Computed values

* InAt (Fm-3m): DFT-PBEsol theoretical smallest direct gap 0.347 eV
* Ti2Sn3S5Se5 (Cm), +4.5% biaxial strain in the (001) plane: r2SCAN+D3(BJ) theoretical smallest direct gap 0.462 eV
* 2H-YCuO2, -1.5% (0001) biaxial strain: r2SCANh theoretical smallest direct gap 3.857 eV, median energy of the optical transitions 8.074 eV
* ScInPbCl6 (P312), ε_[0001] = +1%, uniaxial: LAK theoretical smallest direct gap 3.647 eV
* CoPO (P2_13): DFT-HSE06 theoretical smallest direct gap 3.264 eV
* In2Al4As5Sb (P3m1): SCAN+rVV10 theoretical smallest direct gap 0.644 eV
* C12H6Se6 (C2/c), at 4 GPa: BEEF-vdW theoretical smallest direct gap 0.767 eV
* Au2CdGeS4 (Pmn21): HSEsol theoretical smallest direct gap 2.212 eV
* Zn2Cd4Se3Te3 (Cm): CAM-B3LYP theoretical smallest direct gap 3.719 eV
* C8H18N2Te4 (C2/m), +1.5% (100) biaxial strain: r2SCAN+D3(BJ) theoretical smallest direct gap 1.266 eV
* CABB double perovskite: PBEsol+D3(BJ) theoretical smallest direct gap 2.211 eV; vs experiment: Cs2AgBiBr6 (Fm-3m): smallest direct gap = 2.5 eV (film, optical absorption)
* BaScAgSe3 (P2_1/m), +1.6% biaxial strain in (001), no Poisson relaxation: SCAN0 theoretical smallest direct gap 2.568 eV
* C4H5F3O3 (P-1), at 6 GPa: rVV10 theoretical smallest direct gap 4.740 eV
* lead(II) iodide (PbI2) (Pnma): DFT-PBEsol theoretical smallest direct gap 2.374 eV; vs experiment: PbI2 (P-3m1): band gap = 2.55 eV
* silicon diselenide (SiSe2) (Ibam), +1.5% [100] uniaxial strain, lateral dimensions fixed: PBEsol+D3(BJ) theoretical smallest direct gap 2.183 eV
* NaCaSb (F-43m): r2SCAN50 theoretical smallest direct gap 4.382 eV, median energy of the optical transitions 6.378 eV
* Li4SiGeS6 (Cm), +3% biaxial strain in (001), no Poisson relaxation: vdW-DF-cx theoretical smallest direct gap 1.136 eV
* titania (TiO2) (P6_3/mmc), at 4 GPa: r2SCANh theoretical smallest direct gap 4.835 eV; vs experiment: TiO2 (anatase, I41/amd) at ambient pressure: smallest direct gap = 3.5 eV
* CNH6F (R3m): r2SCAN+D3(BJ) theoretical smallest direct gap 7.210 eV
* Mg6SeS2Te3 (P31m), +0.5% (0001) biaxial strain: DFT-HSE06 theoretical smallest direct gap 2.475 eV, hole mass (harmonic mean over directions) 0.488 m_e, energy relative to the unstrained cell 0.326 meV/atom, mean in-plane stress, positive in tension 0.378 GPa
* Pb3S4 (Pbam): DFT-HSE06 theoretical smallest direct gap 0.490 eV, median energy of the optical transitions 4.152 eV
* Ca2CoBiO6 (C2/m): DFT-HSE06 theoretical smallest direct gap 2.095 eV
* Al2SeS (R3m): rev-vdW-DF2 theoretical smallest direct gap 2.264 eV
* SrCaS2O8 (R-3), ε_[0001] = -1.6%, uniaxial: LAK theoretical smallest direct gap 6.897 eV
* Cs2SnO2 (P-1), on the lattice of Cs2PbO2: r2SCAN0 theoretical smallest direct gap 3.175 eV
* Ag2InF5 (Cmcm), +0.5% (010) biaxial strain: DFT-HSE06 theoretical smallest direct gap 3.095 eV
* dipotassium ditelluride (KTe) (Pbam): DFT-PBEsol theoretical smallest direct gap 0.838 eV
* La3YSc2O9 (P3m1), in the La3YLu2O9 lattice: DFT-HSE06 theoretical smallest direct gap 5.061 eV, hole mass (harmonic mean over directions) 4.011 m_e
* In6AlP7 (R3m): GW (G₀W₀@r2SCAN) theoretical smallest direct gap 1.586 eV
* PbCd4Se5 (Imm2), ε_[001] = -3%, uniaxial: HSE12 theoretical smallest direct gap 2.469 eV
* In2Al6AsPSb6 (Cm), -3% (001) biaxial strain: DFT-HSE06 theoretical smallest direct gap 0.641 eV, energy relative to the unstrained cell 20.74 meV/atom, mean in-plane stress, positive in tension -4.068 GPa
* Zn3SSeTe (Imm2), ε_[010] = -1.5%, uniaxial: DFT-PBEsol theoretical smallest direct gap 0.964 eV